{"formula": "cubic copper sulfide (CuS2)", "sg": "No. 205", "xc": "isotropic Eliashberg theory in PBEsol", "superconducting temperature by isotropic Eliashberg theory [K]": 1.2, "experiment": "superconducting temperature 1.5 K (by resistivity and heat capacity, on a single crystal)"}
{"formula": "rhombohedral ZnInPS", "sg": "No. 160", "xc": "HSE06+D3", "net moment [μB/atom]": 0.00}
{"formula": "hexagonal barium gadolinium palladium phosphide (BaGdPd2P2)", "sg": "No. 194", "xc": "Meep, on r2SCAN", "contrast of the mask's dense lines [%]": 97.6, "mask's difference in best focus between two pitches [nm]": 6.4}
{"formula": "orthorhombic HgCd2SeS2", "sg": "No. 36", "xc": "r2SCAN+rVV10", "shear modulus [GPa]": 14, "Young's modulus [GPa]": 40}
{"formula": "Ti3GeO8", "sg": "Amm2", "xc": "r²SCAN", "shear modulus [GPa]": 117, "Young's modulus [GPa]": 299}
{"formula": "rhombohedral intermetallic Ni3Cu5", "sg": "No. 166", "xc": "r²SCAN", "width of the hyperbolic range of photon energy [eV]": 0.00, "chroma C*": 4, "lightness L*": 86, "redness a*": 1, "yellowness b*": 4, "least plasma energy over polarisations [eV]": 6.40}
{"formula": "trigonal scandium carbide (Sc2C)", "sg": "No. 164", "xc": "r²SCAN", "shear modulus [GPa]": 35, "Young's modulus [GPa]": 91}
{"formula": "cubic strontium osmium oxide (Sr4Os6O19)", "sg": "No. 197", "xc": "r2SCAN, quasi-harmonic to first order", "mean linear thermal expansion at 300 K by r2SCAN [10⁻⁶/K]": 5.1, "mean linear thermal expansion from 300 to 1000 K by r2SCAN [10⁻⁶/K]": 5.9, "mean Grüneisen parameter at 300 K by r2SCAN": 0.86, "thermal pressure coefficient at 300 K by r2SCAN [MPa/K]": 2.02}
{"formula": "monoclinic lithium barium niobium nitride (Li3Ba2NbN4)", "sg": "No. 15", "xc": "r2SCANh", "static permittivity": 17.6}
{"formula": "tetragonal Sr4SbAsO", "sg": "No. 107", "xc": "r²SCAN", "density [g/cm³]": 4.55, "energy above competing phases [meV/atom]": -3, "cohesive energy [eV/atom]": 4.05}
{"formula": "scheelite ZrGeO4", "xc": "PBE0", "band gap by PBE0 [eV]": 6.51}
{"formula": "orthorhombic intermetallic Ca3Au", "sg": "No. 62", "xc": "r²SCAN", "volume [Å³/atom]": 32.9, "experiment": "volume 33.03 Å³/atom (diffraction)"}
{"formula": "CaZnTeS", "sg": "P3m1", "xc": "HSE06", "calculated least direct gap [eV]": 2.50, "calculated band gap with spin-orbit coupling [eV]": 2.22}
{"formula": "ZnIn2Te4", "sg": "I-4", "xc": "Boltzmann equation in r2SCAN+rVV10", "share of the lattice thermal conductivity that is tunnelling between modes at 300 K by the Boltzmann equation in r2SCAN [%]": 1.45, "ratio of the best direction's lattice thermal conductivity to the worst's at 300 K by the Boltzmann equation in r2SCAN": 1.07, "lattice thermal conductivity in its worst direction at 300 K by the Boltzmann equation in r2SCAN [W/(m K)]": 3.37, "mean width of the phonons, as a share of their frequency, at 300 K by the Boltzmann equation in r2SCAN [%]": 1.01, "mean lattice thermal conductivity at 300 K by the Boltzmann equation in r2SCAN [W/(m K)]": 3.53, "experiment": "thermal conductivity 2.1 W/(m K) (300 K)"}
{"formula": "B27 YCu", "xc": "r²SCAN", "density [g/cm³]": 5.89, "energy above competing phases [meV/atom]": -39, "cohesive energy [eV/atom]": 4.25, "states at Fermi level [per eV per atom]": 0.63}
{"formula": "Th5CoSb3", "sg": "P63/mcm", "case": "(10-10) surface", "xc": "r2SCAN+rVV10", "surface energy [J/m2]": 1.10}
{"formula": "cubic molybdenum cobalt boride (Mo2Co21B6)", "sg": "No. 225", "xc": "r²SCAN", "volume [Å³/atom]": 9.7}
{"formula": "orthorhombic intermetallic Ag2ZnGa", "sg": "No. 44", "xc": "r²SCAN", "shear modulus [GPa]": 37, "Young's modulus [GPa]": 98}
{"formula": "monoclinic Ag2HgSiSe2S2", "sg": "No. 5", "xc": "strained cells' levels (r2SCAN, without spin-orbit coupling)", "electrons' deformation potential [eV]": 6.2}
{"formula": "orthorhombic strontium aluminum germanide (Sr3Al2Ge2)", "sg": "No. 71", "xc": "r2SCAN, for the best-conducting or the mean polarisation", "photon energy at which transitions between bands give an ε2 of 1 for the best-conducting or the mean polarisation [eV]": 0.74, "energy of the lowest plasmon for the best-conducting or the mean polarisation [eV]": 0.69}
{"formula": "UNbC2", "sg": "R-3m", "case": "(10-14) surface", "xc": "r²SCAN", "surface energy [J/m2]": 1.64}
{"formula": "monoclinic manganese vanadium oxide (Mn2VO5)", "sg": "No. 15", "xc": "r²SCAN", "net moment [μB/atom]": 0.00}
{"formula": "tetragonal plutonium nickel germanide (PuNi2Ge2)", "sg": "No. 129", "xc": "r2SCAN, with independent particles", "film's extinction coefficient k at 248 nm": 2.23, "film's refractive index n at 248 nm": 2.29}
{"formula": "trigonal magnesium zinc oxide (Mg2ZnO3)", "sg": "No. 164", "xc": "vdW-DF3-opt2", "net moment [μB/atom]": 0.00}